Simulation summary

ZnCd2Se3 (P3m1, #156), [0001] axis strained uniaxially by -1% by DFT-HSE06 → theoretical electronic band gap 1.62 eV; vs lab value: unstrained ZnCd2Se3 (alloy, P63mc): band gap = 1.99 eV (295 K, photoluminescence)
Pt4AgTiCu4 (Pmmm, #47), pressurized to 20 GPa by DFT-PBEsol (remark: without LO-TO splitting) → highest phonon wavenumber at q = 0 (without LO–TO splitting) 308 cm^-1